Simulation summary

| Crystal | Symmetry | System | Theory | Remark | Highest optical phonon frequency at Γ [1/cm] | experiment |
|---|---|---|---|---|---|---|
| α-niobium(IV) oxide | - | +1.2% shear strain between [001] and [110] | HSE06 | without LO-TO splitting | 834 | - |
| B20 iron monosilicide | - | at 8 GPa | r²SCAN | without LO-TO splitting | 512 | FeSi (cubic B20, P213) at ambient pressure: highest zone-centre phonon 454 cm⁻¹ (single crystal, 4 K, far-infrared reflectivity) |
| SnCaI4 | C2/m | - | rev-vdW-DF2 | without LO-TO splitting | 189 | - |
| carbon dioxide | P42/mnm | at 2 GPa | rVV10 | without LO-TO splitting | 2309 | CO2 (alpha-CO2 (cubic), Pa-3): highest zone-centre phonon 2344 cm⁻¹ (film, 65 K, infrared transmission spectroscopy) |
| ordered K0.5Rb2.5AgBr2 | C2/m | - | PET-MAD-S 1.6 (machine-learned potential) | without LO-TO splitting | 99 | - |
| LaYCu2O4 | P-3m1 | - | GAM | without LO-TO splitting | 651 | - |
| Pb2Pd4Mg3 | P-3m1 | - | MACE-MPA-0 (machine-learned potential) | without LO-TO splitting | 238 | - |
| NaTlZn2P2 | P-3m1 | - | PET-OMat-S (machine-learned potential) | without LO-TO splitting | 328 | - |